With MACE-MPA-0+D3(BJ) (machine-learned potential), we obtain for an atomically thin sheet of orthorhombic ordered BiOBr0.5Cl0.5 (space group Imma) (1 monolayer) a cleavage energy E_cl of 0.35 J/m2.
Calculations on the rhombohedral AlCu(11-20) surface (space group R-3m) (thickness t = 7.0 Å) with DFT (LDA) yield a density of states N(E) averaged over approximately E_F ± 0.2 eV of 0.334 states/eV per atom.
Calculations on a sheet of GaTeCl (space group Pnnm) (1 layer) with r²SCAN+D3(BJ) yield a m_e* of 0.31 m_e.
In the lab, bulk HfO2 (monoclinic, P21/c) shows a smallest direct gap of 5.61 eV (powder, 300 K, diffuse reflectance). With HSE06@PBE, we obtain for the monoclinic hafnium dioxide(010) surface (space group P21/c) (thickness t = 7.8 Å) a calculated direct gap E_g,dir of 3.396 eV.
With DFT-r2SCAN, we obtain for orthorhombic Co3Fe2Ni3 (space group Pmmm) an electron spin polarization in an energy window around E_F of -61.46 % and a maximum site-projected spin moment of 3.006 Bohr magnetons.
Calculations on the (10-10) surface of PbZnSSe (space group P63mc) (6.8 Å film) with PET-MAD-S 1.6 (machine-learned potential) yield a surface energy σ of 0.16 J/m2.
Calculations on MgSiN2 (space group R3m) with DFT-PBE yield an average volume per atom of 11.1 Å^3/atom.
With PBEsol+D3(BJ), we obtain for the orthorhombic Al3As2Sb(100) surface (space group Imm2) (thickness t = 4.1 Å) a calculated direct gap E_g,dir of 1.857 eV.
Calculations on Ag2O (space group Cmme) (under +1.6% of biaxial strain in the (110) plane) with DFT-PBE yield a calculated HOMO-LUMO gap of 0.000 eV.
Calculations on Al substituting for Zn (site 1 of 2) in MgZnO2 (space group C2/m) (1 in 9) with PET-MAD-S 1.6 (machine-learned potential) yield a substitutional energy of -2.15 eV.
Calculations on a H dopant on an O site (next to 6 Mg) in tetragonal LiMg6MnO8 (space group P4/mmm) (sublattice concentration 1/16) with DFT-r2SCAN (remark: doubtful: it includes the strain energy of another functional's geometry) yield a substitutional energy of 5.26 eV.
With EAM (force field), we obtain for trigonal Au5Mo (space group P-3m1) a B_0 of 155 GPa.